Simulation summary

SrZn5 in P6/mmm by DFT (PBEsol) → V/N 17.8 Å³ per atom [experiment: SrZn5 (Pnma): volume = 19.59 Å³/atom (diffraction)]
Zn4Hg3S6Se in R3m, 1 GPa by optB88-vdW → theoretical bandgap energy 0.00 eV
RbK2LaCl6 in R3, +4.5% uniaxial strain along [0001], other dimensions held by r2SCAN meta-GGA → frequency of the lowest Γ-point optical mode (negative values denote imaginary frequencies) 51.29 cm^-1, average ε∞ 2.266, n∞ (orientational average) 1.506, ne − no -0.001
Mg5S3SeTe in Imm2, 1 GPa by DFT-LDA → theoretical direct band gap 2.093 eV
Ga2Te2S3 in C2/m by HSE06+D3(BJ) → theoretical bandgap energy 0.94 eV
TiPt3S6Se2 in P3m1 by DFT-LDA → theoretical bandgap energy 0.17 eV
Rh2In3 in P-3m1 by HSE03 → frequency of the lowest Γ-point optical mode (negative values denote imaginary frequencies) 105.6 cm^-1
Ba3SrAg4Se6 in Cm by r2SCAN meta-GGA → ΔEf -1.41 eV per atom
LuScSi2O7 in C2 by DFT (PBEsol) → bulk modulus K 158 GPa
RbAgS in P-6m2 by DFT (PBEsol) → polycrystalline shear modulus in the Voigt-Reuss-Hill approximation 19.33 GPa, Hill Young's modulus EH 49.39 GPa, stiffness matrix element C11 89.97 GPa, stiffness matrix element C12 44.79 GPa, stiffness matrix element C13 13.58 GPa
RuIrGa2 in Fm-3m by HSE06 hybrid DFT (remark: doubtful) → avg. Fermi velocity vF 11.85 10⁵ m/s
Ca2CN2Cl2 in C2/m by PET-OMAD-S (machine-learned potential) → ΔEf -1.62 eV per atom
Hf6Al3CN2 in C2/m by PET-OMat-S (machine-learned potential) → V/N 16.1 Å³ per atom
LiAgZnGeTe4 in I-4 by SCAN (remark: doubtful: it includes the strain energy of another functional's geometry) → ΔEf -0.34 eV per atom
CuNi5B6 in Cm by HSE06 hybrid DFT → DOS within ~0.4 eV of EF 0.168 states/eV per atom
LaNb2Al4 in I4/mmm by WC → DOS within ~0.2 eV of EF 0.823 states/eV per atom
TiPd7 in Fm-3m by HSE06 hybrid DFT → frequency of the lowest Γ-point optical mode (negative values denote imaginary frequencies) -67.73 cm^-1
Mg2PbGePAs3 in P1 by PET-OMAD-S (machine-learned potential) → polycrystalline shear modulus in the Voigt-Reuss-Hill approximation 20.04 GPa, Hill Young's modulus EH 53.11 GPa, VRH Poisson's ratio 0.325, polycrystalline P-wave velocity 4.075 km/s, aggregate shear-wave velocity VS 2.074 km/s, Debye temperature from elastic constants 233.5 K
epsilon-tantalum nitride in P-62m, 8 GPa by optB86b-vdW → V/N 11.2 Å³ per atom [experiment: TaN (P-62m) at ambient pressure: volume = 11.34 Å³/atom (diffraction)]
Ca4Cu4Sb3As in I4mm by r2SCAN+SOC → DOS within ~0.4 eV of EF 0.101 states/eV per atom, energy of mixing ΔE_mix (reference states: CaCuAs and CaCuSb, both in space group P4/nmm) 4.128 meV per atom
SrPdPt2O6 in Cmmm by r2SCAN+rVV10 → V/N 12.2 Å³ per atom
Li2H4O2BrI in Pmm2, [001] axis strained uniaxially by -1% by DFT-LDA → theoretical bandgap energy 3.91 eV
Rb2AuAgTe2 in C2/m, lattice parameters set to Rb2AuAgSe2 values by PBE0 → theoretical bandgap energy 2.49 eV
Sc6Co2NiPt3 in I4mm by PET-OMat-S (machine-learned potential) → polycrystalline shear modulus in the Voigt-Reuss-Hill approximation 37.58 GPa, Hill Young's modulus EH 102.1 GPa, maximum zone-centre vibrational frequency of the computational cell 269.0 cm^-1, energy of mixing ΔE_mix (reference states: Sc3CoNi2 and Sc3CoPt2, both in space group P4/mmm) -4.549 meV per atom, VRH Poisson's ratio 0.358, polycrystalline P-wave velocity 4.475 km/s